Computed values

Formula; Space group; Case; experimental value; Functional; Remark; Result
Ca8Ge7AsO24; P-1; -; -; PBEsol; -; "rigidity modulus 102 GPa; E-modulus 258 GPa"
TaMgLaCaO6; P2_1; (001) facet, against: GaAs; -; r2SCAN+rVV10; "from the mean of two faces 0.7 eV apart; about 1.1 eV more on a face of like energy"; "E_vac − E_VBM (semilocal DFT) 5.84 eV; electron affinity χ from a semilocal functional 1.03 eV"
CoBaN; Pnma; -; -; r²SCAN; -; "largest local moment 1.54 μ_B; magnetisation μ0M 0.00 T"
ordered Ta0.4Nb0.6; I4/mmm; (001) facet; -; r²SCAN; -; E_surf 2.4 J/m^2
InY3N2; P6_3/mmc; -; -; r²SCAN; -; "rigidity modulus 71 GPa; E-modulus 174 GPa"
IrNi3Sc2; R-3m; (11-26) facet, spin-restricted; -; r²SCAN; -; E_surf 2.2 J/m^2
manganese monogermanide; P4/mmm; -; MnGe (cubic B20 (FeSi type), P213): saturation moment per atom 1 μB (ceramic, high-field magnetisation); r²SCAN; -; total magnetic moment per atom 0.0 μB per atom
CoFe2B2; Cmmm; (111) facet; -; r²SCAN; -; E_surf 2.2 J/m^2